Computed values

Calculations on tetragonal YSc<sub>2</sub>InN<sub>4</sub> [#139] (uniaxial strain ∥ [100]: +1.5%) with GGA-PBEsol yield a theoretical lowest direct band-gap energy E<sub>dir</sub> of 0.572 eV.
Calculations on high quartz (SiO<sub>2</sub>) (at a pressure of 5 GPa) with PBE+D3(BJ) yield a theoretical lowest direct band-gap energy E<sub>dir</sub> of 5.891 eV. Experimentally, SiO2 (P42/mnm) at ambient pressure has an optical gap of 8.75 eV (single crystal, 290 K, optical absorption threshold).